{"compound": "Cl5CoMo", "space_group": "Cmme, #67", "method": "r2SCAN+U+rVV10", "V/N [Å3/atom]": 26}
{"compound": "Mg3AlBN4", "space_group": "P2/m", "method": "DFT-PBE", "V/N [Å3/atom]": 12}
{"compound": "O3Ti2Zr", "space_group": "P-62m, #189", "method": "DFT-PBE", "V/N [Å3/atom]": 11}
{"compound": "HO4Sr3V", "space_group": "Pmmm, #47", "method": "DFT-r2SCAN", "V/N [Å3/atom]": 14}
{"compound": "CN2Pb", "space_group": "Pnma, #62", "method": "r2SCAN+rVV10", "V/N [Å3/atom]": 16, "lab value": "CN2Pb (Pna21): volume 15.75 Å³/atom (diffraction)"}
{"compound": "CoCrO(PO4)", "space_group": "C2/m", "method": "r2SCAN+U", "V/N [Å3/atom]": 12}
{"compound": "AsBa2I", "space_group": "R-3m, #166", "method": "r2SCAN+rVV10", "V/N [Å3/atom]": 41}
{"compound": "CuS4V2", "space_group": "F-43m, #216", "method": "DFT-PBEsol", "V/N [Å3/atom]": 16}
{"compound": "Ir4KSi4Sr", "space_group": "P4/mmm, #123", "method": "DFT-r2SCAN", "V/N [Å3/atom]": 19}
{"compound": "LiPt2Ga4", "space_group": "P4/mmm", "method": "DFT-r2SCAN", "V/N [Å3/atom]": 16}
{"compound": "ErGa3", "space_group": "Pm-3m, #221", "method": "DFT-PBE", "V/N [Å3/atom]": 19, "lab value": "volume 18.67 Å³/atom (diffraction)"}
{"compound": "URhSb", "space_group": "F-43m", "method": "DFT-r2SCAN", "V/N [Å3/atom]": 24}
{"compound": "CuSnZr", "space_group": "F-43m, #216", "method": "DFT-PBE", "V/N [Å3/atom]": 20}
{"compound": "KPt2Se3", "space_group": "R-3m, #166", "method": "DFT-PBE", "V/N [Å3/atom]": 27}
{"compound": "BaCuInF7", "space_group": "C2/c", "method": "DFT-r2SCAN", "V/N [Å3/atom]": 14}
{"compound": "GdCu6O8I", "space_group": "Fm-3m", "method": "DFT-r2SCAN", "V/N [Å3/atom]": 12}
{"compound": "NbPd2Rh", "space_group": "P4/mmm, #123", "method": "DFT-r2SCAN", "V/N [Å3/atom]": 15}
{"compound": "F3Fe", "space_group": "I4/mcm, #140", "method": "r2SCAN+U", "V/N [Å3/atom]": 14, "lab value": "F3Fe (R-3c): volume 12.98 Å³/atom (diffraction)"}
{"compound": "Ga4Mn3N10Si3", "space_group": "C2, #5", "method": "DFT-r2SCAN", "V/N [Å3/atom]": 11}
{"compound": "VF2", "space_group": "I41/amd", "method": "DFT-r2SCAN", "V/N [Å3/atom]": 15, "lab value": "VF2 (P42/mnm): volume 12.44 Å³/atom (diffraction)"}
{"compound": "CsF2Tl", "space_group": "R-3m, #166", "method": "DFT-HSE06", "V/N [Å3/atom]": 25}
{"compound": "Ba2Br5Tl", "space_group": "I4/mcm, #140", "method": "r2SCAN+rVV10", "V/N [Å3/atom]": 34}
{"compound": "NaAgZr2F11", "space_group": "P-1", "method": "DFT-r2SCAN", "V/N [Å3/atom]": 15, "lab value": "volume 14.99 Å³/atom (diffraction)"}
{"compound": "LaSbY", "space_group": "I4/mmm, #139", "system": "spin polarization neglected", "method": "DFT-r2SCAN", "V/N [Å3/atom]": 31}